Calculated properties

| Compound | Space group | observed | Theory | V/N [Å3/atom] |
|---|---|---|---|---|
| monoclinic CoNi4Si10 | C2/m | - | DFT (PBEsol) | 12.8 |
| tetragonal YTaO4 (yttrium tantalate) | P-4m2 | YTaO4 (P2/c): volume 12.25 Å³/atom (diffraction) | AM05 | 11.3 |